[LDA+U] rhombohedral BiFeO3 [R3c]: total magnetic moment per atom = 0.00 μB/atom [experimental value: BiFeO3 (perovskite): saturation moment per atom 0.01 μB (in a saturating field, 5 K, weak ferromagnetism of canted antiferromagnet, epitaxial film, SQUID magnetometry)]
[DFT (LDA)] Pd2Ag3 [P4/mmm]: mean atomic volume = 15.3 Å3/atom
[PBE+D3(BJ)] 2H-WSSe [P63mc]: mean atomic volume = 18.5 Å3/atom
[HSE06@PBE] polar orthorhombic HfO₂ [Pca2₁]: calculated energy gap = 6.18 eV [experimental value: HfO2 (phase not stated): band gap 5.8 eV (approximate)]
[MACE-MPA-0+D3(BJ) (machine-learned potential)] HfAl₂BaO₆ [R32]: ΔEf = -3.10 eV per atom
[DFT-PBEsol] VTi₂TaSi₄ [Pmm2]: mean atomic volume = 14.2 Å3/atom
[PBE+D3(BJ)] WMoS4 [P-6m2], at 2 GPa: static εr = 12.8
[DFT-r2SCAN] Sc₂MgS₄ [Fd-3m], started as I41/amd: unit-cell edge length a = 10.66 Å, crystal density = 2.656 g cm⁻³, average nearest-neighbor distance = 2.488 Å, smallest separation between any scandium atom and another atom = 2.588 Å [experimental value: a = 10.627 Å (diffraction)]
[DFT-PBEsol] Al₆GaAs₆Sb [R3m] (remark: doubtful: it includes the strain energy of another functional's geometry): ΔEf = -0.37 eV per atom
[DFT-r2SCAN] InScY₂N₄ [P2/m], -2.4% biaxial strain in the (001) plane, other dimensions held: orientationally averaged effective hole mass (harmonic average) = 0.487 m0
[DFT-PBEsol] tolbachite (CuCl2) [C2/m], +4.5% shear strain between [100] and [010]: largest local spin magnetic moment μ_spin = 0.492 Bohr magnetons [experimental value: CuCl2 (C2/m): ordered moment 0.5 μB (for Cu, at 2 K, by neutron diffraction, on a powder)]
[DFT-PBE] Fe9Pt2Pd [P4/mmm], +1.5% biaxial strain in the (100) plane: total magnetic moment per atom = 2.14 μB/atom
[rev-vdW-DF2] ZrWTe₄ [P-6m2]: crystal density = 7.872 g cm⁻³, average nearest-neighbor distance = 2.825 Å, unit-cell edge length a = 3.690 Å, cell length c = 14.05 Å, mean bond length between the Zr site and its 6 nearest neighbours = 2.884 Å
[PBE+D2] Nb₂LiNaSe₆ [R3]: calculated energy gap = 0.55 eV
[SevenNet-0 (machine-learned potential)] Al₂CoIr [P4/mmm]: ΔEf = -0.80 eV per atom
[DFT-PBE] PdPtFe₂ [Pmmm], on the lattice of Fe2PtNi: total magnetic moment per atom = 1.55 μB/atom
[PBE+D3(BJ)] In4SeS3 [P3m1]: effective mass of electrons = 0.12 m0
[DFT (LDA)] WNb [Pm-3m]: ΔEf = -0.06 eV per atom
[PBE+D3(BJ)] Nb₂W₂Se₇Te [P3m1]: crystal density = 8.172 g cm⁻³, average nearest-neighbor distance = 2.578 Å, unit-cell edge length a = 3.372 Å, cell length c = 25.47 Å, mean bond length between the Nb site and its 6 nearest neighbours = 2.582 Å
[DFT-PBEsol] Al₁₂NbTaTi₂ [Pmmm], -2% uniaxial strain along [100]: density of states within about 0.4 eV of the Fermi energy = 0.298 states/eV per atom, strain-induced change in total energy = 3.724 meV/atom, uniaxial stress (tension positive) = -3.634 GPa
[PBE+D3(BJ)] Ti₂SSe₃ [P-3m1], P-3m1 order with 25% unlike pairs: crystal density = 5.083 g cm⁻³, average nearest-neighbor distance = 2.496 Å, unit-cell edge length a = 3.446 Å, cell length c = 23.16 Å
[PBE+U] Sr2FeCuO6 [Fm-3m]: total magnetic moment per atom = 0.40 μB/atom
[DFT-PBEsol] ZrTiV2Si4 [Pmmm]: ΔEf = -0.45 eV per atom
[DFT-PBE] SnAuCu [I4/mmm]: density of states within about 0.2 eV of the Fermi energy = 0.310 states/eV per atom